Calculated properties

- InGaNSb in R3m: HSE06 calculated band gap 0.00 eV
- LiCsBr2 in P4/mmm: PBE atomic volume 32.1 Å³/atom
- L12 MnPt3 in Pm-3m: PBEsol density of electronic states g(E) within roughly 0.2 eV on either side of the Fermi level 0.808 states/eV per atom, average vF 4.092 10⁵ m/s, spin polarisation near the Fermi level 28.72 %, maximum spin magnetic moment on a single atom 3.686 Bohr magnetons, directionally averaged bare plasma frequency 6.154 eV, direction-averaged resistivity scaling figure of merit (ρ0λ) 7.494 10⁻¹⁶ Ω m² [measured: ordered moment = 3.6 μB (for Mn, 77 K, neutron diffraction with magnetization)]
- AuCu3-type ThSn3 in Pm-3m: PET-MAD-S 1.6 (machine-learned potential) compression modulus 78 GPa
- Na6PBi in P-6m2: PBE compression modulus 21 GPa
- MnCoPt6 in P4/mmm: LDA density of electronic states g(E) within roughly 0.2 eV on either side of the Fermi level 1.368 states/eV per atom, spin polarisation near the Fermi level -26.93 %, maximum spin magnetic moment on a single atom 3.544 Bohr magnetons
- Pb2TeS in Imma: PBEsol atomic volume 28.6 Å³/atom
- CrMn2Ni3P3 in Amm2, (010) in-plane biaxial strain of -3%: PBEsol density of electronic states g(E) within roughly 0.2 eV on either side of the Fermi level 0.826 states/eV per atom, spin polarisation near the Fermi level -19.98 %, maximum spin magnetic moment on a single atom 2.281 Bohr magnetons, total energy per atom referenced to zero strain 19.85 meV per atom, mean in-plane stress (negative in compression) -9.595 GPa
- TaAs in I41md, (001) in-plane biaxial strain of -0.8%: PBEsol lattice parameter along the a axis 3.405 Å, length of lattice vector c 11.70 Å, crystallographic density Dx 12.53 g/cm^3, mean nearest-neighbor separation 2.593 Å, minimum distance from As to its nearest neighbors 2.593 Å, longest As–neighbour distance in the first coordination sphere 2.596 Å [measured: unstrained TaAs (body-centred tetragonal NbAs type, I41md): a = 3.435, c = 11.641 Å (literature crystal structure determination)]
- TaNbVN3 in P3m1: PET-OMat-S (machine-learned potential) elastic tensor component C44 182.7 GPa, Poisson's ratio (Voigt–Reuss–Hill average) 0.228, isotropic aggregate VP 7.814 km s⁻¹, transverse wave speed cT in a polycrystalline solid 4.640 km s⁻¹, elastic-constant Debye temperature TD 703.5 K
- TaCoCr in P3m1: MACE-MPA-0 (machine-learned potential) shear modulus (VRH average) 58.70 GPa, VRH Young's modulus 159.7 GPa, elastic tensor component C11 281.2 GPa, elastic tensor component C12 162.8 GPa, elastic tensor component C13 126.3 GPa, elastic tensor component C33 314.9 GPa
- ZrNbSi2 in Pm: PBEsol crystallographic density Dx 6.171 g/cm^3, mean nearest-neighbor separation 2.536 Å, lattice parameter along the a axis 5.153 Å, lattice parameter b 3.740 Å, length of lattice vector c 13.42 Å, ∠(a, c) of the conventional cell 90.70 degrees